DFT results

C26H22Cl2IrN6 (space group P-1) by r2SCAN+rVV10 -> volume 10.5 Å³/atom [experiment: volume 11.11 Å³/atom (298 K, diffraction)]